Crystal & Space group & Method & SOC-corrected r2SCAN band gap [eV] & experiment \\
\hline
C13H18O2S5 & C2/c & r2SCAN with spin–orbit coupling & 2.38 & - \\
potassium lead oxide (K$_{2}$PbO$_{3}$) & P6$_{3}$/mcm, hexagonal & r2SCAN with spin–orbit coupling & 1.70 & - \\
C$_{8}$H$_{24}$Cl$_{2}$N$_{4}$ & P2$_{1}$/c, monoclinic & r2SCAN with spin–orbit coupling & 5.80 & - \\
copper indium titanium selenide (Cu$_{3}$InTiSe$_{4}$) & P2$_{1}$/m, monoclinic & r2SCAN with spin–orbit coupling & 1.10 & - \\
Na$_{2}$Mo$_{3}$Te$_{3}$O$_{16}$ & C2, monoclinic & r2SCAN with spin–orbit coupling & 2.76 & band gap = 2.95 eV \\
Rb6SnBr8 & R-3 & r2SCAN with spin–orbit coupling & 3.67 & - \\
C$_{2}$H$_{6}$Cd & P2$_{1}$/c, monoclinic & r2SCAN with spin–orbit coupling & 4.07 & - \\
KPdPSe4 & I4/mcm & r2SCAN with spin–orbit coupling & 1.24 & - \\
Ca$_{3}$Zn(SeO$_{3}$)$_{4}$ & I4$_{1}$/a, tetragonal & r2SCAN with spin–orbit coupling & 4.79 & - \\
K$_{2}$Ni(C$_{4}$O$_{2}$S$_{2}$)$_{2}$·2H$_{2}$O & P2$_{1}$/c, monoclinic & r2SCAN with spin–orbit coupling & 1.32 & - \\
C$_{4}$H$_{16}$Br$_{6}$N$_{2}$Sn & Pnnm, orthorhombic & r2SCAN with spin–orbit coupling & 2.10 & - \\
Sr$_{2}$Ge$_{2}$Se$_{5}$ & P2$_{1}$/c, monoclinic & r2SCAN with spin–orbit coupling & 1.63 & - \\
β-Al$_{2}$Te$_{3}$ & P2$_{1}$/c, monoclinic & r2SCAN with spin–orbit coupling & 1.99 & Al2Te3 (phase not stated): band gap = 2.5 eV \\
barium telluride (BaTe$_{2}$) & C2/m, monoclinic & r2SCAN with spin–orbit coupling & 0.26 & - \\
Li2CaSnBr6 & R3 & r2SCAN with spin–orbit coupling & 3.44 & - \\
CsLaSiO$_{4}$ & P2$_{1}$/m, monoclinic & r2SCAN with spin–orbit coupling & 5.27 & - \\
Sr$_{2}$ScO$_{3}$Cl & P4/nmm, tetragonal & r2SCAN with spin–orbit coupling & 4.61 & - \\
C$_{6}$H$_{12}$O$_{4}$ & P2/c, monoclinic & r2SCAN with spin–orbit coupling & 5.08 & - \\
C$_{13}$H$_{10}$F$_{2}$N$_{2}$O$_{3}$ & P$\bar{1}$, triclinic & r2SCAN with spin–orbit coupling & 3.46 & - \\
calcium lanthanum hafnium oxide (CaLa$_{2}$HfO$_{6}$) & P2$_{1}$/c, monoclinic & r2SCAN with spin–orbit coupling & 4.97 & - \\
silver indium sulfide (AgIn$_{5}$S$_{8}$) & P$\bar{4}$2m, tetragonal & r2SCAN with spin–orbit coupling & 1.04 & AgIn5S8 (cubic spinel, Fd-3m): band gap = 1.8 eV (300 K, direct) \\
barium hafnium sulfide (Ba$_{2}$HfS$_{4}$) & Pnma, orthorhombic & r2SCAN with spin–orbit coupling & 2.85 & - \\
Cu$_{2}$SiTe$_{2}$Se & Cmc2$_{1}$, orthorhombic & r2SCAN with spin–orbit coupling & 0.48 & - \\
WMo$_{3}$Se$_{4}$S$_{4}$ & P$\bar{6}$m2, hexagonal & r2SCAN with spin–orbit coupling & 0.42 & - \\
F6InScTl2 & R-3, no. 148 & r2SCAN with spin–orbit coupling & 2.70 & - \\
AuBr2CsF & I4/mmm, no. 139 & r2SCAN with spin–orbit coupling & 0.14 & - \\
CaSeO$_{4}$ & Cmce, orthorhombic & r2SCAN with spin–orbit coupling & 4.56 & - \\
rubidium magnesium bromide (Rb$_{2}$Mg$_{3}$Br$_{8}$) & C2/m, monoclinic & r2SCAN with spin–orbit coupling & 4.57 & - \\
magnesium copper arsenide (MgCuAs) & P4/nmm, tetragonal & r2SCAN with spin–orbit coupling & 0.06 & - \\
calcium bismuth oxide (Ca$_{4}$Bi$_{2}$O$_{9}$) & P2$_{1}$/c, monoclinic & r2SCAN with spin–orbit coupling & 1.61 & - \\
Ag$_{2}$(NO$_{3}$)Br & Pnma, orthorhombic & r2SCAN with spin–orbit coupling & 2.05 & - \\
C$_{2}$H$_{6}$ONCl & P2$_{1}$/m, monoclinic & r2SCAN with spin–orbit coupling & 4.73 & - \\